DFT results

(2 2 1) LuAuAl2 surface in No. 123 by DFT (PBEsol) -> work function 3.77 eV
Cu4Mg7GaAl4Se16 in No. 81 by DFT (r2SCAN) -> density 4.03 g/cm³, energy above competing phases 57 meV/atom, cohesive energy 3.67 eV/atom
Zr3Pt3Sb4 in No. 220 by hybrid DFT (HSE06) -> calculated least direct gap 1.37 eV, calculated band gap with spin-orbit coupling 1.04 eV
MnTi2O6 in No. 65 by hybrid DFT (HSE06) -> calculated least direct gap 1.84 eV
Na4O(OH)2 in No. 139 by r²SCAN+rVV10 -> volume 12.5 Å³/atom
InAl2Sb3 in No. 186, H interstitial (H_{i}) by the study of a defect (r²SCAN+rVV10, against HSE06's band edges) -> defect's formation energy in mid-gap, under the growth that favours it 1.38 eV
Cs2Cu3O2Br in No. 164 by r²SCAN+rVV10 -> shear modulus 9 GPa, Young's modulus 23 GPa
alpha-ThSi2-type lanthanum disilicide, compare: mixture by RPBE -> volume in RPBE 22.27 Å³ per atom, formation energy in RPBE -0.639 eV per atom [measured: formation enthalpy = -183 kJ/mol (298 K)]
Ta3Ru8Sn5 in No. 166 by DFT (r2SCAN) -> density 12.42 g/cm³, energy above competing phases 34 meV/atom, cohesive energy 5.92 eV/atom, states at Fermi level 0.41 per eV per atom
LaOs2B2 in Fddd by DFT (r2SCAN) -> magnetic moment 0.00 μB/atom
RbScTe2O8 in P2/c by r²SCAN+rVV10 -> formation energy -1.78 eV/atom
(0 0 1) Cs7Zn12InSe16 surface in No. 1 by r²SCAN+rVV10 -> surface energy 0.41 J/m2
wurtzite mercury sulfide by r²SCAN+rVV10 -> bulk modulus 62 GPa [measured: HgS (cinnabar, P3121): bulk modulus = 19.4 GPa (diamond-anvil powder XRD)]
Cs16Ag7BiIn8Cl48 in No. 225 by DFT (r2SCAN) -> formation energy -1.67 eV/atom
MgBeSn2P4 in No. 82 by DFT (r2SCAN) -> magnetic moment 0.00 μB/atom
(1 1 -1) In7SnCAs7S32 surface in No. 1 by r²SCAN+rVV10 -> surface energy 0.44 J/m2
Ni3Al2Si in No. 164, H interstitial (H_{i}) by DFT (r2SCAN) -> binding energy of one added H atom -1.05 eV, volume that one added H atom takes up 3.7 Å³, change of the cell's net moment with one H atom added 0.00 μB
KBa3Sr4Ir4Ta4O24 in No. 111 by DFT (r2SCAN) -> energy above competing phases 21 meV/atom, states at Fermi level 0.34 per eV per atom
Lu7RhGe4O20 in No. 1 by DFT (r2SCAN) -> bulk modulus 106 GPa
(10-10) SrZrN2 surface in No. 194 by DFT (r2SCAN) -> surface energy 1.07 J/m2
(2 1 1) HoPd2Ge surface in No. 62 by DFT (r2SCAN) -> work function 4.12 eV
(0 1 0) Pd16B3 surface in No. 15 by DFT (r2SCAN) -> adsorption energy of whole CO2 in r2SCAN -0.26 eV
(1 0 0) CsNb2O4 surface in No. 59, slab: large by learned potential, on a structure that it relaxed and DFT didn't -> adsorption energy of CO by a learned potential, on a structure that it relaxed and DFT didn't -0.34 eV
ordered Mg0.5Zn0.5O in No. 33 by a fit to the RPA's screening (on r²SCAN's bands) -> inverse range of the screening 1.36 Å⁻¹
WO3 (tungsten trioxide) in No. 168 by DFT (r2SCAN) -> volume 14.3 Å³/atom [measured: WO3 (P21/c): volume = 13.24 Å³/atom (diffraction)]
Co5Ga3 in No. 65, H interstitial (H_{i}) by DFT (r2SCAN) -> binding energy of one added H atom -0.65 eV, volume that one added H atom takes up 4.0 Å³, change of the cell's net moment with one H atom added 0.72 μB, net moment lost on adding one H atom -0.72 μB
K2Pt4H in No. 160 by DFT (r2SCAN) -> volume 17.4 Å³/atom
LiLaCo26Ni14Al4B12 in No. 160 by DFT (r2SCAN) -> shear modulus 97 GPa, Young's modulus 252 GPa
CsThSnP3 in Cmcm, no spin by DFT (r2SCAN) -> volume 32.1 Å³/atom
Mg3B4 in No. 71 by DFT (r2SCAN) -> formation energy -0.06 eV/atom
Al9O12(AsO4) in No. 4 by DFT (r2SCAN) -> energy above competing phases 29 meV/atom
CdZnTe2 in P-4m2, (112) surface by r²SCAN+rVV10 -> surface energy 0.39 J/m2